CHGNet 0.3.0 (machine-learned potential) predicts that HfSi5C6 [No. 146] has a volume per atom of 11.1 A^3/atom.

DFT-LDA predicts that Ti4IrCu3 [No. 99] has a DOS within ~0.2 eV of E_F of 0.713 states/eV per atom.

DFT (PBEsol) gives Fe2SiGe [P4/mmm] a unit-cell edge length a of 3.956 angstrom, a c-axis length of 2.798 angstrom, a D_calc of 8.053 g/cm^3 and an average distance from each atom to its closest neighbor of 2.423 angstrom.

r2SCAN meta-GGA predicts that K2Mg2Si2O7 [No. 162] (remark: without LO-TO splitting) has a top zone-centre optical mode of 937 cm⁻¹.

r2SCAN meta-GGA predicts that ordered Mg0.75Cd0.25 [No. 225] has a lowest zone-centre optic mode frequency (negative when imaginary) of 116.2 cm⁻¹.

HSE06 hybrid DFT predicts that Ga2O3 [No. 160] (-1.5% biaxial (0001) strain at constant perpendicular cell length) has a calculated VBM–CBM gap of 4.06 eV. As measured, unstrained Ga2O3 (β, C2/m) has a band gap of 4.7 eV (approximate).

BEEF-vdW gives α-Bi (remark: without LO-TO splitting) a top zone-centre optical mode of 106 cm⁻¹. Experimentally, Bi (R-3m) has a highest zone-centre phonon of 100 cm⁻¹ (rhombohedral, inelastic neutron scattering).

HSE06 hybrid DFT predicts that In4Ga3P3As4 [No. 160] (ε_[0001] = +3%, uniaxial) has a calculated minimum direct energy gap of 0.470 eV, a strain energy E_s of 8.448 meV per atom and a σ_uniaxial (tensile > 0) of 3.616 GPa.

r2SCAN+SOC gives Ca2Rh2Ag [No. 12] a volume per atom of 21.0 A^3/atom.

BEEF-vdW predicts that GdCo3B2 [P6/mmm] has a volume per atom of 11.1 A^3/atom. In experiments on it, the volume is 11.15 Å³/atom (diffraction).

HISS predicts that MoAs2 [No. 12] (shear strain of +4.5% between the [001] and [010] directions) has a DOS within ~0.2 eV of E_F of 0.126 states/eV per atom, a strain energy E_s of 6.833 meV per atom and a stress in shear of 2.981 GPa.

rMS-RPBEl gives NaZr2BiTe2 [No. 166] (pressure: 3 GPa) a DOS within ~0.2 eV of E_F of 0.370 states/eV per atom.

PET-MAD-S 1.6 (machine-learned potential) gives Be2Cd2STe3 [Pmm2] (remark: without LO-TO splitting) a top zone-centre optical mode of 484 cm⁻¹.

DD-RSH-CAM predicts that LuBiV2O8 [No. 82] has a calculated VBM–CBM gap of 4.26 eV.

DFT (PBEsol) gives Cd3Mg2SSe4 [No. 160] (remark: doubtful) a static ε_r of 9.2.

HSE06 hybrid DFT gives AuSn2 [No. 58] (+4.5% biaxial (010) strain at constant perpendicular cell length) (remark: without LO-TO splitting) a top zone-centre optical mode of 136 cm⁻¹.

TM gives Rb5NaO2Te [No. 123] a formation energy per atom of -1.03 eV per atom.

Stillinger-Weber (force field) gives Cd2Zn3S2Te3 [No. 160] a lowest zone-centre optic mode frequency (negative when imaginary) of 36.53 cm⁻¹.

HSE06 hybrid DFT predicts that RhAl [R-3m] has a calculated VBM–CBM gap of 0.00 eV.

r2SCAN meta-GGA gives AlB2P2As [No. 44] a volume per atom of 15.0 A^3/atom.

PET-OMAD-S (machine-learned potential) gives W5TaAl2 [No. 115] a lowest zone-centre optic mode frequency (negative when imaginary) of 103.7 cm⁻¹.

SOGGA gives In2Te [No. 12] (biaxial ε_∥ = -1.5%, (001) plane) a calculated VBM–CBM gap of 0.00 eV.

DFT-LDA gives Li2MgHgSb2 [No. 115] (remark: doubtful: the gap is so narrow that the bands may be inverted) an electron effective mass m* of 0.04 mₑ.

r2SCAN meta-GGA gives ZnZr [No. 129] a resistivity ρ at 300 K of 31.3 μΩ cm.